Benchmark for Ce2Zn6Ge3 (P-62m)

Volume: experiment: 19.10 Å³/atom (diffraction) | calculated: DFT-r2SCAN 18.79 Å³/atom
Net moment: experiment: 0.1455 μB (saturation moment per atom, 2 K, magnetization at 6 T) | calculated: DFT-r2SCAN 0 μB/atom